MACE-MPA-0 (machine-learned potential) gives monoclinic Cs2GaScO4 (space group P2/m, monoclinic) a lowest optical phonon at the zone centre (negative if imaginary) of -51.87 cm⁻¹.
DFT (PBEsol) gives Pt3S2Se2Te2 (space group Cm) an elastic Debye temperature of 238.2 K.
PET-OMat-S (machine-learned potential) gives tetragonal NiCu2Pt (space group P4/mmm, tetragonal) an elastic constant C44 of 92.60 GPa, a Poisson's ratio (Hill average) of 0.342, a longitudinal speed of sound in a polycrystal of 4.587 km/s, a transverse speed of sound in a polycrystal of 2.247 km/s and an elastic Debye temperature of 323.2 K.
GW (G₀W₀@r2SCAN) predicts that Al2ZrO5 (space group Cmcm) (-1% biaxial strain in the (001) plane) has a calculated band gap of 7.19 eV.
r2SCAN-L predicts that orthorhombic InCuHfSe3 (space group Cmcm, orthorhombic) has a calculated smallest direct gap of 0.421 eV.
HSE06 hybrid DFT predicts that trigonal Ag2RhO2F (space group P-3m1, trigonal) has a formation energy of -0.71 eV per atom.
mBEEF predicts that tetragonal NbPt (space group P4/mmm, tetragonal) has a formation energy of -0.79 eV per atom.
DFT-LDA gives orthorhombic Rb2Na2MgZn3As4 (space group Fmm2, orthorhombic) (under an applied pressure of 3 GPa) a volume of 21.5 Å³ per atom.
DFT (PBEsol) predicts that orthorhombic NbWCN (space group Pmn2_1, orthorhombic) has a volume of 10.5 Å³ per atom.
DFT (PBEsol) predicts that Mg5SeTe4 (space group I-4m2) (-2% biaxial strain in the (001) plane) (remark: without LO-TO splitting) has a highest zone-center phonon of 300 cm⁻¹.
r2SCAN meta-GGA gives antiperovskite Ni3ZnC ((001) in-plane biaxial strain of -0.8%) a density of 8.182 g/cm³, a mean distance to the nearest neighbour of 2.009 Å, a shortest distance from Zn to its first shell of neighbours of 2.618 Å, a longest distance from Zn to its first shell of neighbours of 2.636 Å and a strain normal to the (001) plane of 0.573 %.
Stillinger-Weber (force field) gives Cd4SSeTe2 (space group Cm) a bulk modulus of 48 GPa.
HSE06 hybrid DFT predicts that tetragonal CdZnSi2As4 (space group I-4, tetragonal) ((100) in-plane biaxial strain of -1%) has a volume of 22.6 Å³ per atom.
r2SCAN meta-GGA predicts that zinc-blende ZnS (space group F-43m) has a lattice constant a of 5.387 Å, a density of 4.139 g/cm³, a mean distance to the nearest neighbour of 2.333 Å and a mean distance from Zn to its 4 nearest neighbours of 2.333 Å. Measurements on it find a = 5.41 Å (quoted from Landolt-Börnstein) and a density of 4 g/cm³ (sphalerite, 298 K).
HSE06 hybrid DFT predicts that tetragonal SrTi2Ir3 (space group P4/mmm, tetragonal) has a calculated band gap of 0.00 eV.
HSE06 hybrid DFT predicts that hexagonal SrPdO3 (space group P6_3mc, hexagonal) has a lowest optical phonon at the zone centre (negative if imaginary) of -133.4 cm⁻¹.
WC gives orthorhombic WTaAl2 (space group Cmmm, orthorhombic) a density of states within about 0.2 eV of the Fermi level of 0.600 states/eV per atom and a mean Fermi velocity of 5.466 10⁵ m/s.
DFT (PBEsol) gives orthorhombic Ag2Cu2Al7In (space group Fmm2, orthorhombic) a volume of 17.5 Å³ per atom.
MACE-MPA-0 (machine-learned potential) predicts that tetragonal V2NbNi (space group P4/mmm, tetragonal) has an elastic constant C44 of 31.07 GPa, a Poisson's ratio (Hill average) of 0.404, a longitudinal speed of sound in a polycrystal of 5.436 km/s, a transverse speed of sound in a polycrystal of 2.180 km/s and an elastic Debye temperature of 303.0 K.
HSE06 hybrid DFT predicts that monoclinic Na2CaHfTe4 (space group P2/m, monoclinic) ((001) in-plane biaxial strain of -0.8%) has a lowest optical phonon at the zone centre (negative if imaginary) of 48.33 cm⁻¹.
OFR2 predicts that orthorhombic Ta3GeC (space group Cmcm, orthorhombic) has a calculated band gap of 0.00 eV.
OFR2 gives trigonal CsKPbF6 (space group P3m1, trigonal) ((0001) in-plane biaxial strain of -3%) an energy relative to the unstrained cell of 5.371 meV/atom and a mean in-plane stress, positive in tension of -1.591 GPa.
DFT (PBEsol) gives rhombohedral BaPt4O8 (space group R-3m, rhombohedral) (remark: doubtful: a missing or small moment may come from starting with too little spin, or none) a calculated band gap of 0.00 eV.
PBE0 predicts that CaCu2SiS4 (space group I-42m) has a calculated band gap of 3.75 eV.
r2SCAN meta-GGA gives rhombohedral Ca2LaNbO6 (space group R3, rhombohedral) ((0001) in-plane biaxial strain of -1%) a static dielectric constant of 20.4. Measurements on unstrained Ca2LaNbO6 (P21/c) find a static permittivity of 20.6 (ceramic, at 9.4 GHz).
DFT (PBEsol) predicts that orthorhombic LaCo2B2 (space group Fddd, orthorhombic) has a density of states within about 0.2 eV of the Fermi level of 0.460 states/eV per atom.
rev-vdW-DF2 predicts that trigonal SrPbZn2O2S2 (space group P3m1, trigonal) (remark: doubtful) has a hole mass (harmonic mean over directions) of 1.423 m_e.
r2SCAN meta-GGA gives tetragonal Co2Pt8ZnCd (space group I4/mmm, tetragonal) (under an applied pressure of 5 GPa) a lowest optical phonon at the zone centre (negative if imaginary) of -61.07 cm⁻¹.
r2SCAN meta-GGA gives tetragonal RbCsMgBrCl3 (space group I4mm, tetragonal) a lowest optical phonon at the zone centre (negative if imaginary) of 48.67 cm⁻¹.
HSE06 hybrid DFT predicts that hexagonal Nb4Au3 (space group P6/mmm, hexagonal) (constrained to the Nb4Cu3 lattice) has a lowest optical phonon at the zone centre (negative if imaginary) of 29.73 cm⁻¹.
WC predicts that rhombohedral Nb2GaP (space group R-3m, rhombohedral) (constrained to the Zr2GaP lattice) has a density of states within about 0.2 eV of the Fermi level of 0.708 states/eV per atom and a mean Fermi velocity of 3.541 10⁵ m/s.
r2SCAN+D3(BJ)-ATM predicts that Sr3Zn3BiAs2H3 (space group R3) (at 7.5 GPa) has a volume of 17.4 Å³ per atom.